We ran PET-OMat-S (machine-learned potential) on Mo₅Ag₂ (C2/m, #12) (remark: without LO-TO splitting) and found that its maximum zone-center phonon frequency (no LO-TO splitting) is 222 cm-1. We ran PET-OMat-S (machine-learned potential) on Nb₂Ni (I4/mcm, #140) (remark: without LO-TO splitting) and found that its maximum zone-center phonon frequency (no LO-TO splitting) is 319 cm-1. We ran PBEsol on HfMgTi₂P₂ (I4mm, #107) (remark: without LO-TO splitting) and found that its maximum zone-center phonon frequency (no LO-TO splitting) is 338 cm-1. We ran HSE06+D3(BJ) on C₂Cl₁₆Si₆ (P-1, #2) (at 1.5 GPa) (remark: without LO-TO splitting) and found that its maximum zone-center phonon frequency (no LO-TO splitting) is 911 cm-1. When Hf3V3GeSi2 (P-62m) is calculated with PET-OMat-S (machine-learned potential) (remark: without LO-TO splitting), the maximum zone-center phonon frequency (no LO-TO splitting) is 352 cm-1. When SnGe2Si13 (P-42m) is calculated with SG4 (remark: without LO-TO splitting), the maximum zone-center phonon frequency (no LO-TO splitting) is 494 cm-1. When FeCoPtNi (Pmmm, #47) is calculated with PBEsol (remark: without LO-TO splitting), the maximum zone-center phonon frequency (no LO-TO splitting) is 249 cm-1. We ran PET-MAD-S 1.6 (machine-learned potential) on Ta2NbIr3In3 (Amm2) (remark: without LO-TO splitting) and found that its maximum zone-center phonon frequency (no LO-TO splitting) is 235 cm-1. We ran PBEsol on AgScSe₂ (P3m1, #156) (remark: without LO-TO splitting) and found that its maximum zone-center phonon frequency (no LO-TO splitting) is 260 cm-1. We ran PET-OMat-S (machine-learned potential) on NbCoNi₂Si₅ (Imm2, #44) (remark: without LO-TO splitting) and found that its maximum zone-center phonon frequency (no LO-TO splitting) is 378 cm-1. We ran PET-OMat-S (machine-learned potential) on CuGe₂As₃ (Imm2, #44) (remark: without LO-TO splitting) and found that its maximum zone-center phonon frequency (no LO-TO splitting) is 258 cm-1. We ran PET-MAD-S 1.6+D3(BJ) (machine-learned potential) on Na8SF6 (R-3) (remark: without LO-TO splitting) and found that its maximum zone-center phonon frequency (no LO-TO splitting) is 348 cm-1. We ran PET-MAD-S 1.6+D3(BJ) (machine-learned potential) on C34H20F4O2 (P-1) (at 6 GPa) (remark: without LO-TO splitting) and found that its maximum zone-center phonon frequency (no LO-TO splitting) is 3269 cm-1. We ran vdW-DF on MoWO₆ (P4mm, #99) (-3% biaxial strain in the (001) plane) (remark: without LO-TO splitting) and found that its maximum zone-center phonon frequency (no LO-TO splitting) is 1035 cm-1. We ran PET-OMAD-S (machine-learned potential) on Ag9Al5Si (R3) (remark: without LO-TO splitting) and found that its maximum zone-center phonon frequency (no LO-TO splitting) is 296 cm-1. We ran PET-OMat-S (machine-learned potential) on Ta3Cr5 (Cmmm) (remark: without LO-TO splitting) and found that its maximum zone-center phonon frequency (no LO-TO splitting) is 290 cm-1. When Ga₄AlB₃As₈ (Pmm2, #25) is calculated with PET-OMat-S (machine-learned potential) (remark: without LO-TO splitting), the maximum zone-center phonon frequency (no LO-TO splitting) is 589 cm-1. We ran HSE06 on LaMg₅ (F-43m, #216) (remark: without LO-TO splitting) and found that its maximum zone-center phonon frequency (no LO-TO splitting) is 322 cm-1. We ran CHGNet 0.3.0 (machine-learned potential) on Ba3Mn2O3S4 (P63) (remark: without LO-TO splitting) and found that its maximum zone-center phonon frequency (no LO-TO splitting) is 602 cm-1. When Ca₂GeS₃ (C2/c, #15) is calculated with PBEsol (remark: without LO-TO splitting), the maximum zone-center phonon frequency (no LO-TO splitting) is 267 cm-1. We ran PBEsol on LaPdAl (C2/m) (remark: without LO-TO splitting) and found that its maximum zone-center phonon frequency (no LO-TO splitting) is 301 cm-1. When NiAg₅ (Cmmm, #65) is calculated with EAM (force field) (remark: without LO-TO splitting), the maximum zone-center phonon frequency (no LO-TO splitting) is 187 cm-1. When PuFe₃B₂ (P6/mmm, #191) is calculated with MACE-MPA-0 (machine-learned potential) (remark: without LO-TO splitting), the maximum zone-center phonon frequency (no LO-TO splitting) is 669 cm-1. When lutetium(III) oxide (Lu₂O₃) (R-3c, #167) is calculated with PBEsol (remark: without LO-TO splitting), the maximum zone-center phonon frequency (no LO-TO splitting) is 603 cm-1. In experiments on Lu2O3 (Ia-3), the highest zone-centre phonon is 612 cm⁻¹ (Raman). When vacancy-ordered double perovskite cesium hafnium bromide (Fm-3m, #225) is calculated with r2SCAN (remark: without LO-TO splitting), the maximum zone-center phonon frequency (no LO-TO splitting) is 200 cm-1. We ran EAM (force field) on MoAu (Pm-3m, #221) (remark: without LO-TO splitting) and found that its maximum zone-center phonon frequency (no LO-TO splitting) is 153 cm-1. When CsSrH3 (Pm-3m) (+2% uniaxial strain along [001], other dimensions held) is calculated with PBEsol (remark: without LO-TO splitting), the maximum zone-center phonon frequency (no LO-TO splitting) is 1058 cm-1. When CoReAs2 (P63/mmc) is calculated with PBEsol (remark: without LO-TO splitting), the maximum zone-center phonon frequency (no LO-TO splitting) is 269 cm-1. We ran PET-MAD-S 1.6 (machine-learned potential) on CsIF6 (R-3m) (remark: without LO-TO splitting) and found that its maximum zone-center phonon frequency (no LO-TO splitting) is 578 cm-1. We ran MACE-MPA-0 (machine-learned potential) on SrInAlSe₄ (P4/nbm, #125) (remark: without LO-TO splitting) and found that its maximum zone-center phonon frequency (no LO-TO splitting) is 347 cm-1. When V₈CrFe₃ (C2/m, #12) is calculated with PBEsol (remark: without LO-TO splitting), the maximum zone-center phonon frequency (no LO-TO splitting) is 344 cm-1. When Na₂HgSnSe₄ (I-42m, #121) is calculated with SevenNet-l3i5 (machine-learned potential) (remark: without LO-TO splitting), the maximum zone-center phonon frequency (no LO-TO splitting) is 228 cm-1.